First-principles data

compound  space group  system  measured  theory  remark  result
MgScGa  P31m  Cd substituting for Ga (next to 6 Mg and 3 Sc), 1 in 9  -  r²SCAN+SOC  -  density of states within about 0.4 eV of the Fermi level 0.348 states/eV per atom
ZrTi6N7  I4/mmm  C substituting for N (site 1 of 4), 7.14% C  -  BEEF-vdW  -  density of states within about 0.4 eV of the Fermi level 0.433 states/eV per atom
FeMoO4  F-43m  -  -  DFT (r2SCAN)  -  density of states within about 0.4 eV of the Fermi level 0.351 states/eV per atom; spin polarisation near the Fermi level -100 %; largest spin moment on one atom 3.502 μB
AgTeF6  P-31c  -  -  hybrid DFT (HSE06)  doubtful: this method may have relaxed the cell to another structure than the given one  density of states within about 0.4 eV of the Fermi level 0.201 states/eV per atom
Co$_7$CrTa$_4$  No. 8  two dopants in close proximity  -  DFT (r2SCAN)  doubtful: the cells may be in different spin or electronic states, so their differences needn't come from the stated change  density of states within about 0.4 eV of the Fermi level 1.224 states/eV per atom
ruthenium(III) bromide  No. 193  neutral bromine monovacancy, simulation box of 24 atoms  -  HSE12s  -  density of states within about 0.4 eV of the Fermi level 0.169 states/eV per atom
O$_6$RuSr$_2$Zn  No. 12  mercury atom occupying a zinc lattice site, 1 in every 4 substituted  -  r²SCAN+D3(BJ)  -  density of states within about 0.4 eV of the Fermi level 0.328 states/eV per atom; spin polarisation near the Fermi level 91.83 %; net spin moment of the cell 8.002 μB; largest spin moment on one atom 1.241 μB
Al$_2$AsSb  No. 8  -  -  MS-PBEl  -  density of states within about 0.4 eV of the Fermi level 0.294 states/eV per atom
HfS$_2$Se$_2$Ta  No. 156  -  -  r²SCAN-L  -  density of states within about 0.4 eV of the Fermi level 0.352 states/eV per atom
Ca$_2$GeIr$_2$Si  No. 99  -  -  DFT (r2SCAN)  -  density of states within about 0.4 eV of the Fermi level 0.449 states/eV per atom
CuGaSn2O6  R3  Bi substituting for Sn (site 2 of 2), 1 in 8  -  DFT (PBEsol)  -  density of states within about 0.4 eV of the Fermi level 0.449 states/eV per atom
HfSbSc  No. 129  neutral scandium interstitial, simulation box of 24 atoms  -  DFT (r2SCAN)  -  density of states within about 0.4 eV of the Fermi level 0.783 states/eV per atom
B2 InRh  -  manganese atom occupying a rhodium lattice site, 1 in every 16 substituted  -  optPBE-vdW  -  density of states within about 0.4 eV of the Fermi level 0.478 states/eV per atom
TaIrCo6  P4/mmm  In substituting for Ir, 1 in 4  -  DFT (PBEsol)  -  density of states within about 0.4 eV of the Fermi level 1.386 states/eV per atom; spin polarisation near the Fermi level 1.26 %; net spin moment of the cell 9.206 μB; largest spin moment on one atom 0.767 μB
Al$_5$Rh  No. 140  silver atom occupying a rhodium lattice site, x_Ag = 12.5%  -  HISS  -  density of states within about 0.4 eV of the Fermi level 0.196 states/eV per atom
La2Pd4NiSb3  P-4m2  neutral Pd vacancy (site 2 of 3), 30-atom cell  -  optB88-vdW  -  density of states within about 0.4 eV of the Fermi level 0.858 states/eV per atom
AlCd$_2$Pt$_4$Zn  No. 42  -  -  r²SCAN+SOC  -  density of states within about 0.4 eV of the Fermi level 0.236 states/eV per atom
PuAs  Fm-3m  -  ordered moment = 0.75 μB (single crystal, for Pu, neutron diffraction)  DFT (PBEsol)  -  density of states within about 0.4 eV of the Fermi level 3.080 states/eV per atom; spin polarisation near the Fermi level 96.90 %; largest spin moment on one atom 4.656 μB
Hf$_4$S$_4$SeTe$_3$  No. 156  lanthanum atom occupying a hafnium lattice site (next to 3 S and 3 Se), 1 in every 12 substituted  -  r²SCAN+SOC  -  density of states within about 0.4 eV of the Fermi level 0.200 states/eV per atom
La$_5$Pb$_3$Sb  No. 193  -  -  DFT (r2SCAN)  -  density of states within about 0.4 eV of the Fermi level 0.667 states/eV per atom
CuO$_2$Sn  No. 99  -  -  DFT (LDA)  -  density of states within about 0.4 eV of the Fermi level 0.547 states/eV per atom
CuNiPt$_2$Ti$_2$Zn$_2$  No. 115  neutral nickel monovacancy, simulation box of 32 atoms  -  DFT (PBEsol)  -  density of states within about 0.4 eV of the Fermi level 0.713 states/eV per atom
GeMn$_2$  No. 194  nickel atom occupying a germanium lattice site, 1 in every 12 substituted  -  DFT (r2SCAN)  -  density of states within about 0.4 eV of the Fermi level 0.601 states/eV per atom; spin polarisation near the Fermi level -34.13 %; net spin moment of the cell 82.17 μB; largest spin moment on one atom 3.666 μB
Al$_4$CoNi$_2$Ti  No. 123  -  -  DFT (PBEsol)  -  density of states within about 0.4 eV of the Fermi level 0.580 states/eV per atom